{"compound": "SiGe", "space_group": "P-3m1", "system": "-4.5% uniaxial strain along [0001]", "method": "PET-OMat-S (machine-learned potential)", "lowest optical-branch frequency at the BZ center (negative for an imaginary mode) [cm-1]": 61.93}
{"compound": "Ga4C", "space_group": "R-3m", "system": "-0.5% biaxial strain in the (0001) plane", "method": "r²SCAN", "lattice constant a [Å]": 7.468, "c-axis lattice parameter [Å]": 17.18, "density ρ [g/cm^3]": 5.240, "average distance from each atom to its closest neighbor [Å]": 2.045, "shortest Ga–X distance (X in the first shell) [Å]": 2.093, "largest Ga–ligand distance in the first coordination shell [Å]": 2.647}
{"compound": "ZnAg6Cl8 (zinc silver chloride)", "space_group": "No. 225", "method": "GFN1-xTB (tight binding)", "lowest optical-branch frequency at the BZ center (negative for an imaginary mode) [cm-1]": 23.28}
{"compound": "In2B2N3P", "space_group": "No. 38", "method": "r²SCAN", "computed E_gap [eV]": 0.00}
{"compound": "Ta2O5", "space_group": "Pmm2", "system": "at 20 GPa", "method": "LDA", "largest O–ligand distance in the first coordination shell [Å]": 2.115, "ΔV/V_0 [%]": -7.485}
{"compound": "SnWO5", "space_group": "Pmc21", "system": "+1% uniaxial strain along [001]", "method": "r²SCAN", "largest O–ligand distance in the first coordination shell [Å]": 1.975, "average strain perpendicular to the loading direction [%]": -0.098}
{"compound": "Mg3Y2As4 (magnesium yttrium arsenide)", "space_group": "No. 215", "system": "ε_biax = -0.75% in the (001) plane", "method": "PBE", "CBM effective mass [m0]": 0.44}
{"compound": "RbCdCoF5 (rubidium cadmium cobalt fluoride)", "space_group": "No. 74", "method": "PBE+U", "net magnetic moment μ [μ_B/atom]": 0.00}
{"compound": "Mg2Ge", "space_group": "P63/mmc", "method": "SevenNet-0 (machine-learned potential)", "atomic volume [Å^3/atom]": 19.7}
{"compound": "Sc2O3", "space_group": "R-3", "method": "PBEsol", "heat of formation [eV per atom]": -3.58, "experiment": "Sc2O3 (Ia-3): formation enthalpy -1906.7 kJ/mol (298 K)"}
{"compound": "CdBe4STe4", "space_group": "No. 44", "method": "PBEsol", "directionally averaged hole effective mass (harmonic mean) [m0]": 0.287}
{"compound": "3R-CuInO2", "system": "under uniaxial strain of -3% in the [0001] direction", "method": "LDA", "remark": "without LO-TO splitting", "highest Γ-point phonon frequency [cm-1]": 718, "experiment": "unstrained CuInO2 (3-layer polytype, R-3m): highest zone-centre phonon 678 cm⁻¹ (powder, Raman)"}
{"compound": "NbTiSi4", "space_group": "Amm2", "system": "on the lattice of HfTiSi4", "method": "MS2", "computed E_gap [eV]": 0.00}
{"compound": "Ga2AlAs3 (gallium aluminum arsenide)", "space_group": "No. 186", "method": "HSE06@PBE", "computed E_gap [eV]": 1.50}
{"compound": "wurtzite GaAs", "method": "revPBE", "computed direct gap E_g,dir [eV]": 0.200, "experiment": "GaAs (zincblende, F-43m): band gap 1.43 eV"}
{"compound": "BaSrZr2O6 (barium strontium zirconium oxide)", "space_group": "No. 25", "method": "PBEsol", "atomic volume [Å^3/atom]": 14.4}